First-principles data

bcc elemental iron (Im-3m, no. 229) (external pressure of 2 GPa) was studied in DFT-PBE, where its elastic constant C12 equals 161.5 GPa, its elastic constant C44 equals 105.6 GPa, its largest spin moment on one atom equals 2.166 μB, its Poisson's ratio (Hill average) equals 0.313, its longitudinal speed of sound in a polycrystal equals 6.270 km/s and its transverse speed of sound in a polycrystal equals 3.273 km/s. Measurements on Fe (Im-3m) at ambient pressure find a longitudinal speed of sound of 5950 m/s (polycrystal, electrolytic) and a transverse speed of sound of 3240 m/s (293 K). Measurements on Fe (α, Im-3m) at ambient pressure find a C44 of 116 GPa (298 K) and an ordered moment of 2.175 μB (for Fe, 300 K, spin moment). Measurements on Fe (α, bcc, Im-3m) at ambient pressure find a C12 of 141 GPa (single crystal, 298 K) and a Poisson's ratio of 0.29.
Ni (Fm-3m) was studied in DFT-PBE, where its elastic constant C12 equals 156.8 GPa, its elastic constant C44 equals 127.8 GPa, its largest spin moment on one atom equals 0.649 μB, its Poisson's ratio (Hill average) equals 0.294, its longitudinal speed of sound in a polycrystal equals 5.982 km/s and its transverse speed of sound in a polycrystal equals 3.230 km/s. Experimentally, Ni (Fm-3m) has a C12 of 151 GPa, a C44 of 124.7 GPa (cubic, single crystal, 298 K), an ordered moment of 0.6 μB (for Ni, reduced to saturation at 0 K), a Poisson's ratio of 0.312 (293 K, unmagnetised, soft), a longitudinal speed of sound of 5.6 km/s (isotropic) and a transverse speed of sound of 2960 m/s, or 2.96 km/s (from measured elastic properties).
Within DFT-PBE, cubic cobalt metal (Fm-3m, no. 225) is found to have an elastic constant C12 of 165.4 GPa, an elastic constant C44 of 139.9 GPa, a largest spin moment on one atom of 1.677 μB, a Poisson's ratio (Hill average) of 0.292, a longitudinal speed of sound in a polycrystal of 6.117 km/s and a transverse speed of sound in a polycrystal of 3.316 km/s. Experimentally, it has a C12 of 160 GPa (298 K), a C44 of 92 GPa (298 K) and a Poisson's ratio of 0.337 (β (fcc), 298 K). Experimentally, Co (P63/mmc) has a longitudinal speed of sound of 5.73 km/s (polycrystal) and a transverse speed of sound of 3.1 km/s (293 K). Experimentally, Co (cubic close-packed (fcc), nanocrystalline, Fm-3m) has an ordered moment of 1.8 μB (film, 21.6 nm, for Co, 300 K, SQUID magnetometry).